With DFT (PBEsol), we obtain for In5SnSb3Te in P1, No. 1 a cell volume per atom of 35.2 Å³ per atom.

Calculations on FePt2 in P-62m, No. 189 with EAM (force field) yield a cell volume per atom of 13.3 Å³ per atom.

Calculations on PbO2 in Pnma with MACE-MPA-0 (machine-learned potential) yield a cell volume per atom of 13.9 Å³ per atom. In the lab, PbO2 (P42/mnm) shows a volume of 13.88 Å³/atom (diffraction).

With hybrid DFT (HSE06), we obtain for Ta3TiV6W2 in R3m, No. 160 a cell volume per atom of 15.3 Å³ per atom.

With DFT (PBEsol), we obtain for Ba7CaPb16 in Pm, No. 6 a cell volume per atom of 34.9 Å³ per atom.

Calculations on In4GaTe4Se in Imm2, No. 44 with PET-OMAD-S (machine-learned potential) yield a cell volume per atom of 27.3 Å³ per atom.

With hybrid DFT (HSE06), we obtain for YInIr2O7 in Imma, No. 74 a cell volume per atom of 11.5 Å³ per atom.

With DFT (r2SCAN), we obtain for HfTaNb in P4/nmm, No. 129 a cell volume per atom of 19.4 Å³ per atom.

With DFT (r2SCAN), we obtain for CsTlCu2Ti2Se6 in Pm, No. 6 a cell volume per atom of 24.8 Å³ per atom.

With MACE-MPA-0 (machine-learned potential), we obtain for Co8AlB3 in P422 a cell volume per atom of 9.5 Å³ per atom.

Calculations on CrMnIrSi in F-43m with DFT (PBEsol) (remark: doubtful) yield a cell volume per atom of 12.2 Å³ per atom.

With hybrid DFT (HSE06), we obtain for MgCdSSe in P4/mmm a cell volume per atom of 20.6 Å³ per atom.

With DFT (PBEsol), we obtain for MgScNi in P4/mmm, No. 123 a cell volume per atom of 17.3 Å³ per atom.

With DFT (r2SCAN), we obtain for Li2BaCaP2 in P-3m1 a cell volume per atom of 22.1 Å³ per atom.

Calculations on SrCaSn in F-43m, No. 216 with DFT (PBEsol) yield a cell volume per atom of 38.1 Å³ per atom. Experiment gives SrCaSn (Pnma) a volume of 35.12 Å³/atom (diffraction).

With DFT (PBEsol), we obtain for Au2In3 in P6_3/mmc, No. 194 a cell volume per atom of 22.8 Å³ per atom.

Calculations on V5MoFe4 in P4/mmm, No. 123 with MACE-MPA-0 (machine-learned potential) yield a cell volume per atom of 12.6 Å³ per atom.

With SevenNet-l3i5 (machine-learned potential), we obtain for MgRh2Ni in I-4m2 a cell volume per atom of 13.9 Å³ per atom.

Calculations on La2AsTe in Pmmn, No. 59 with hybrid DFT (HSE06) yield a cell volume per atom of 31.6 Å³ per atom.

Calculations on Cu2ZnAl2 in Pmmn with DFT (r2SCAN) yield a cell volume per atom of 14.4 Å³ per atom.

Calculations on NbFeP in Pnma, No. 62 with DFT (PBEsol) yield a cell volume per atom of 12.4 Å³ per atom.

With hybrid DFT (HSE06), we obtain for BaSrLaTaO6 in Cm, No. 8 a cell volume per atom of 15.6 Å³ per atom.

Calculations on Mg2Zn3S4O in C2 with DFT (PBEsol) yield a cell volume per atom of 18.3 Å³ per atom.

With PET-OMat-S (machine-learned potential), we obtain for Hg3STe2 in Imm2 a cell volume per atom of 33.3 Å³ per atom.